First-principles data

Cu₃NiPd in C2/c, at the lattice parameters of PdAuCu₃ by r2SCAN meta-GGA => mean nearest-neighbour (NN) spacing 2.608 Å, average Ni-site bond length (12 nearest neighbors) 2.672 Å
MoTe₂ in P-6m2 by HSE06 hybrid DFT (remark: doubtful: it includes the strain energy of another functional's geometry) => ΔEf -0.3 eV/atom; vs measured: MoTe2 (P21/m): formation enthalpy -84 kJ/mol (powder, 298.15 K, quoted from O'Hare and Hope)
FeIrSi₂Y in I-4m2, ε_biax = +1% in the (001) plane by r2SCAN meta-GGA => average volume per atom 16 A^3/atom
ordered Mg₀.₂₅Zn₀.₇₅Se in Pm by DFT (PBEsol) => configurational energy relative to the ordered Cm structure containing 42% unlike pairs -1.090 meV atom⁻¹
Sr2RuSnO6 in P4/mmm by DFT (PBEsol) => net magnetization 0.1 μ_B/atom
Al₅NbTi₂ in I4/mmm by DFT-LDA => average volume per atom 15 A^3/atom
Al₃As₆Ga₂In in P3m1, +0.8% [11-20] uniaxial strain by HSE06 hybrid DFT => calculated lowest direct band-gap energy E_dir 1.335 eV, directional harmonic mean hole mass ⟨1/mh*⟩⁻¹ 0.278 mₑ, strain energy 0.087 meV atom⁻¹, uniaxial stress (+ tensile, − compressive) 1.194 GPa
Ge₂Sb₄SeTe₇ in Pm, sheared by +1.12% between the [010] and [001] axes by r2SCAN+rVV10 => mean nearest-neighbour (NN) spacing 2.945 Å, shortest Ge–X distance (X in the first shell) 2.811 Å, maximum distance from Ge to its first-shell neighbors 2.816 Å
Al₇Ba₂Ir₂Tl in P2/m by mBEEF => calculated Eg 0.0 eV
MgNa₂S₄Sn in I-4, at the lattice parameters of MgNa₂SnSe₄ by MGGAC => directional harmonic mean hole mass ⟨1/mh*⟩⁻¹ 1.010 mₑ
Ca₂In in Pnma, ε_biax = -1% in the (001) plane by DFT (PBEsol) => average volume per atom 30 A^3/atom; vs measured: unstrained Ca2In (Pnma): volume 32.53 Å³/atom (diffraction)
ilmenite-type O₃TiZn by DFT (PBEsol) => modulus of rigidity (Hill average) 59.69 GPa, modulus of elasticity (Hill average) 162.2 GPa, stiffness matrix element C11 336.2 GPa, stiffness matrix element C12 173.2 GPa, stiffness matrix element C13 116.6 GPa
L12 Pd₃Ti, ε_biax = -1.2% in the (111) plane by HSE06 hybrid DFT (remark: doubtful: the average over energy may be far from the value at the Fermi level itself, and can even change the other way) => electronic DOS in a window of about ±0.2 eV centered on the Fermi energy 0.291 states/eV per atom, average Fermi velocity 3.235 10⁵ m/s
AsCaNSr in Cmcm by HISS+SOC => calculated Eg 0.0 eV
Fe₅Ni₂PdPt₂ in P4/mmm by DFT (PBEsol) => net magnetization 1.6 μ_B/atom
Cr3B2 in P4/mbm by MACE-MPA-0 (machine-learned potential) => B0 307 GPa